Computed values

## fcc Pt(111) on top of hexagonal Cd(0001)
r2SCAN+rVV10 results
W_sep: 2.85 J m⁻²
shortest interatomic distance across the interface: 2.64 Å
contact potential difference (CPD): 1.97 eV

## rutile SnO2 (P42/mnm)
DFT (r2SCAN) results
modulus of elasticity in shear: 99 GPa
elastic modulus (E): 255 GPa
expt.: shear modulus = 101.8 GPa (single crystal, average of measured elastic constants), Young's modulus = 233 GPa

## cubic LaAlO3(110) on top of cubic NbRuSb(110)
r2SCAN+rVV10 results
W_sep: 1.62 J m⁻²
shortest interatomic distance across the interface: 1.92 Å
interfacial dipole energy: -0.501 eV

## hexagonal BeO(11-20) on tetragonal CuAlS2(101)
r2SCAN+rVV10 with HSE06 band edges results
valence band step from CuAlS2 to BeO: -4.18 eV
conduction band step from CuAlS2 to BeO: 2.28 eV

## trigonal MgO2H2(0001) covered by hexagonal Ti2AlC(0001), fit 2
r2SCAN+rVV10 with HSE06 band edges results
remark: this method failed a lab check: a barrier's change between two metals on one substrate
Schottky barrier to the conduction band: 1.37 eV
Schottky barrier to the valence band: 5.17 eV

## B8Hf5Zn (R-3m, rhombohedral)
DFT (r2SCAN) results
calculated density: 11.08 g cm⁻³
E_coh: 6.85 eV per atom
DOS(E_F): 0.153 per eV per atom

## 1L-Bi2Te2Se/1L-SnS2
HSE06 with r2SCAN's spin-orbit shift results
calculated energy gap of SnS2: 2.46 eV

## cubic NiAl(110) on top of monoclinic HfO2(10-1)
r2SCAN+rVV10 results
shortest interatomic distance across the interface: 1.81 Å
interfacial dipole energy: 1.14 eV

## tetragonal ZrO2(100) covered by L12 VRh3(110), fit 2
r2SCAN+rVV10 with HSE06 band edges results
remark: this method failed a lab check: a barrier's change between two metals on one substrate
Schottky barrier to the conduction band: 1.80 eV
Schottky barrier to the valence band: 3.90 eV

## tetragonal SnO(001) on top of mullite-type Bi2Al4O9(010)
r2SCAN+rVV10 results
W_sep: 0.162 J m⁻²
shortest interatomic distance across the interface: 3.58 Å
interfacial dipole energy: -0.0257 eV

## In0.5625Al0.4375As/In0.0625Al0.9375As heterojunction on a (001) In0.55Ga0.45As substrate
HSE06 + SOC results
conduction band step from In0.5625Al0.4375As to In0.0625Al0.9375As: 0.241 eV
valence band step from In0.0625Al0.9375As to In0.5625Al0.4375As: 0.119 eV
calculated energy gap of In0.5625Al0.4375As: 1.29 eV
calculated energy gap of In0.0625Al0.9375As: 1.65 eV

## GaSb/In0.625Al0.125Ga0.25As on GaSb(110)
HSE06 + SOC results
conduction band step from GaSb to In0.625Al0.125Ga0.25As: -0.909 eV
valence band step from In0.625Al0.125Ga0.25As to GaSb: 0.546 eV
calculated energy gap of GaSb: 0.593 eV
calculated energy gap of In0.625Al0.125Ga0.25As: 0.230 eV

## Cu on ZnTe(001)
DFT (r2SCAN) results
γ_int: 1.06 J m⁻²

## P42/mnm TaO2(100) on P21/c MoO2(100)
r2SCAN+rVV10 results
W_sep: 3.08 J m⁻²
shortest interatomic distance across the interface: 1.94 Å
contact potential difference (CPD): 0.510 eV

## In2AsP(110) contacted by Ho
DFT (r2SCAN) results
γ_int: -3.94 J m⁻²

## orthorhombic ZrGe2(021) on top of cubic HfN(100)
r2SCAN+rVV10 results
W_sep: 1.87 J m⁻²
shortest interatomic distance across the interface: 2.52 Å
contact potential difference (CPD): 2.64 eV

## β-Al0.75In0.25GaO3/β-Al1.5In0.5O3 heterojunction on a (−201) β-Al0.75In0.25GaO3 substrate
a dielectric-dependent hybrid + SOC results
conduction band step from β-Al0.75In0.25GaO3 to β-Al1.5In0.5O3: 0.493 eV
calculated energy gap of β-Al0.75In0.25GaO3: 5.52 eV
calculated energy gap of β-Al1.5In0.5O3: 6.11 eV

## O6SnTl2Zn (Pna21, orthorhombic), ISPIN = 1
DFT (r2SCAN) results
formation energy per atom: -1.21 eV per atom

## cubic NaBr(100) on cubic RbH(100)
r2SCAN+rVV10 with HSE06 band edges results
valence band step from RbH to NaBr: -0.834 eV
conduction band step from RbH to NaBr: 0.602 eV

## AuIr on amorphous HfSiO4
DFT (r2SCAN) results
remark: a learned potential made the glass; this method failed a lab check: effective work function on HfO₂
effective work function: 5.03 eV

## wurtzite zinc monosulfide (P63mc, hexagonal)
DFT (r2SCAN) results
formation energy per atom: -0.98 eV per atom
expt.: ZnS (sphalerite, F-43m): formation enthalpy = -205.98 kJ/mol (298.15 K)

## orthorhombic BaCl2(100) on top of cubic PbSe(100)
r2SCAN+rVV10 results
W_sep: 0.347 J m⁻²
shortest interatomic distance across the interface: 2.93 Å
interfacial dipole energy: 0.0383 eV

## TiAl(101) on LaAlO3(10−10) (rhombohedral perovskite structure)
r2SCAN+rVV10 results
interface distance d_int: 1.34 Å

## Fm-3m LiCl(100) on I4/mmm Na4OI2(001)
r2SCAN+rVV10 with HSE06 band edges results
valence band step from Na4OI2 to LiCl: -2.71 eV
conduction band step from Na4OI2 to LiCl: 1.46 eV

## CuFSSr (P4/nmm, tetragonal)
r2SCAN+rVV10 results
adhesion energy per unit area on Ag(111) calculated with r2SCAN+rVV10: 0.91 J m⁻²
Ag(111) interface energy σ_int from r2SCAN+rVV10: 1.11 J m⁻²
r2SCAN+rVV10 wetting ratio with Ag(111): 0.39

## rock-salt MgO(100) on top of tetragonal Ba2CaWO6(001)
r2SCAN+rVV10 results
W_sep: 1.71 J m⁻²
shortest interatomic distance across the interface: 2.11 Å
interfacial dipole energy: 0.341 eV

## Cs3Nb2O8Sc (P-3m1, trigonal)
DFT (r2SCAN) results
epitaxial strain on 4H-SiC(0001) at the optimal symmetry-conserving lattice match: 0.4 %
smallest commensurate supercell area on 4H-SiC(0001) with strain ≤ 2%: 33 Å²
in-plane strain for the best simple match to a 4H-SiC(0001) substrate without symmetry breaking: 0.4 %
lattice mismatch strain on 4H-SiC(0001) (best simple match): 0.4 %

## trigonal CaO2H2(0001) on top of orthorhombic PbZrO3(011)
r2SCAN+rVV10 results
W_sep: 0.659 J m⁻²
shortest interatomic distance across the interface: 1.76 Å
interfacial dipole energy: -2.27 eV

## cubic BaF2(110) on rhombohedral B6As(10-11)
r2SCAN+rVV10 with HSE06 band edges results
valence band step from B6As to BaF2: -1.54 eV
conduction band step from B6As to BaF2: 3.90 eV

## film of Ti(0001) on MgO(110)
r2SCAN+rVV10 results
interface distance d_int: 2.21 Å

## AlSi2Ti2 (Pmmn, orthorhombic)
DFT (r2SCAN) results
formation energy per atom: -0.61 eV per atom

## film of V(110) on YTaO4(010)
r2SCAN+rVV10 results
interface distance d_int: 1.45 Å